First-principles data

Ca$_3$MgPAsI$_2$ (Pm) was studied in HISS+SOC, where its volume equals 29.6 Å³ per atom. Within r2SCAN-L, Hf$_2$WAg (P4/mmm) is found to have a volume of 19.2 Å³ per atom. Within HSE06, MgCdSe2 (R3m) (-2.4% uniaxial strain along [0001]) is found to have a volume of 27.3 Å³ per atom. Within SG4, Cu$_2$HgSnSTe$_3$ (Cm) is found to have a volume of 27.0 Å³ per atom. Within r2SCAN+SOC, TiTaAlC (P-3m1) is found to have a volume of 14.1 Å³ per atom. B2 FeSi (under 9 GPa) was studied in HSE03, where its volume equals 9.7 Å³ per atom. Ca2MgH6 (P-3m1) was studied in WC, where its volume equals 10.1 Å³ per atom. Within r2SCAN+rVV10, Sc$_3$NiCu$_2$ (Cmmm) ((001) in-plane biaxial strain of -1.5%) is found to have a volume of 16.1 Å³ per atom. Within HISS, BaS$_3$ (P-42$_1$m) is found to have a volume of 24.8 Å³ per atom. As measured, BaS3 (P21212) has a volume of 24.16 Å³/atom (diffraction). Within PET-OMat-S (machine-learned potential), Fe$_2$Al$_3$ (P-3m1) (remark: not the ground state) is found to have a volume of 14.3 Å³ per atom. FrNa$_2$TaO$_4$ (I-42m) was studied in PET-MAD-S 1.6 (machine-learned potential), where its volume equals 18.9 Å³ per atom. Within rMS-RPBEl, Re4S4Te3Se (R3m) (+0.5% biaxial strain in the (0001) plane) is found to have a volume of 21.2 Å³ per atom. Within PBEsol, zinc-blende CdTe (F-43m) is found to have a volume of 34.2 Å³ per atom. When it is measured, the volume is 34.01 Å³/atom (diffraction). Within AM05, Y$_2$GeMoO$_8$ (I-4) is found to have a volume of 11.8 Å³ per atom. Janus SnSSe (P3m1) (uniaxially strained by +2% along [11-20]) was studied in rev-vdW-DF2, where its volume equals 24.9 Å³ per atom. Within LDA, Li$_3$Ga (Fm-3m) ((110) in-plane biaxial strain of -3.6%) is found to have a volume of 14.0 Å³ per atom. Mg$_4$ZnCd$_3$In$_4$ (P-43m) was studied in MS-PBEl, where its volume equals 24.3 Å³ per atom. NbCu$_4$ (I4/m) was studied in LDA, where its volume equals 12.2 Å³ per atom. Within PBEsol, Hg$_4$SeTe$_3$ (Pm) is found to have a volume of 33.1 Å³ per atom. Within r2SCAN+rVV10, NiPdAg2O4 (P2/m) (+1% biaxial strain in the (001) plane) is found to have a volume of 12.5 Å³ per atom. Within MACE-MPA-0 (machine-learned potential), Ta2V2CN3 (P3m1) is found to have a volume of 10.0 Å³ per atom. Within PBEsol, Li$_2$InGaSe$_4$ (I-4) (uniaxially strained by +3% along [001]) is found to have a volume of 24.5 Å³ per atom. Within PET-OMat-S (machine-learned potential), BaMgN$_4$ (C2) is found to have a volume of 15.8 Å³ per atom. Within PBEsol, Mg$_4$Au$_4$GaHg$_3$ (P-43m) is found to have a volume of 21.5 Å³ per atom. MgZnO$_2$ (P4/nmm) (uniaxially strained by +1.5% along [100]) was studied in rMS-RPBEl, where its volume equals 10.0 Å³ per atom. Within r2SCAN, SrPbCu2As2 (P-3m1) is found to have a volume of 21.9 Å³ per atom. CuAuAgIn (I-4m2) was studied in PBEsol, where its volume equals 16.5 Å³ per atom. Within LDA, HfRhNiCu (Pmmm) is found to have a volume of 13.2 Å³ per atom. V$_4$NiZn (P4/mmm) was studied in BEEF-vdW, where its volume equals 13.1 Å³ per atom. HfSb$_2$ (P4/nmm) was studied in optB88-vdW, where its volume equals 24.7 Å³ per atom. Experimentally, HfSb2 (Pnnm) has a volume of 24.00 Å³/atom (diffraction). SrIn2SnO6 (R-3) was studied in PBEsol, where its volume equals 15.5 Å³ per atom. Within PBEsol, V$_2$MoO$_8$ (Cmm2) is found to have a volume of 12.9 Å³ per atom. In experiments on it, the volume is 13.18 Å³/atom (diffraction).